Calculated properties

- AgPd5AlGa in I4mm: PET-OMat-S (machine-learned potential) bulk modulus 138 GPa
- LiAlC in P63/mmc: PET-OMAD-S (machine-learned potential) bulk modulus 74 GPa
- Ca4NiS6 in R-3c: PBEsol bulk modulus 52 GPa
- YPdSb2 in P4/nmm: PBEsol bulk modulus 77 GPa
- Mg2Cd3S4Se in Imm2: PET-OMAD-S (machine-learned potential) bulk modulus 56 GPa
- CoPtNi2Cu4 in I4mm: PBEsol bulk modulus 203 GPa
- MgCd2SSe2 in Cm: PET-OMat-S+D3(BJ) (machine-learned potential) bulk modulus 52 GPa
- Sr2CoAl in R3m: r2SCAN bulk modulus 25 GPa
- HfZrPtS3Se3 in Cm: PET-OMAD-S+D3(BJ) (machine-learned potential) bulk modulus 50 GPa
- OsSbP in Pmn21: PBEsol bulk modulus 178 GPa
- Rb2AsSiH in P2_1/m: PBEsol bulk modulus 23 GPa
- InGa3As3Sb in P3m1, in the unit cell of InGa3P3Sb: PET-MAD-S 1.6 (machine-learned potential) bulk modulus 84 GPa
- NbV5 in P-3m1: PBEsol bulk modulus 192 GPa
- NbAu2 in P6/mmm: PBEsol bulk modulus 206 GPa
- Pb2Cd3SnTe6 in P3m1: PBEsol bulk modulus 51 GPa
- α-O in C2/m, started as C2/m: r²SCAN+D3(BJ) bulk modulus 4 GPa; vs lab value: bulk modulus 3.6 GPa (at 8 K, from the isothermal compressibility)